Simulation summary

| Crystal | Symmetry | System | Functional | Remark | Result | lab value |
|---|---|---|---|---|---|---|
| K4HgPAs | R3m | Si substituting for As, 1 in 4 | DFT (PBEsol) | - | calculated largest gap near EF 0.448 eV; calculated gap between the highest occupied and lowest unoccupied levels 0.000 eV | - |
| trigonal Mg₃SSe₂ | P3m1, no. 156 | (112̄0)-oriented surface, 8.3 Å film | DFT (PBE) | - | CBM depth below vacuum 3.4 eV | - |
| Rh2P | Fm-3m | (111) surface, 9.5 Å film | DFT (PBEsol) | - | density of states within about 0.2 eV of the Fermi energy 0.431 states/eV per atom | - |
| monoclinic TaWMoP₃ | Pm, no. 6 | - | DFT (PBEsol) | - | density of states within about 0.4 eV of the Fermi energy 0.401 states/eV per atom | - |
| zinc-blende indium monophosphide | - | (110)-oriented surface, 4.2 Å film | DFT-LDA | doubtful: it includes the strain energy of another functional's geometry | E_surf 0.7 J/m2 | surface energy 0.86 J/m² ((110) face, fracture surface energy) |
| monoclinic Co₂PtPdSi₄ | Pm, no. 6 | Au_Co (next to 2 Co, 2 Pt and 6 Si), 1 in 8 | DFT (PBEsol) | - | substitution energy 1.7 eV | - |
| orthorhombic NaLiH₄N₂ | Fdd2, no. 43 | - | DFT (PBEsol) | doubtful | hole effective mass (harmonic mean over directions) 1.151 m0 | - |
| MgSc2S4 | I41/amd | - | hybrid DFT (HSE06) | - | calculated largest gap near EF 2.624 eV; calculated gap between the highest occupied and lowest unoccupied levels 2.624 eV | MgSc2S4 (Fd-3m): band gap 3.0 eV (powder, 300 K, optical) |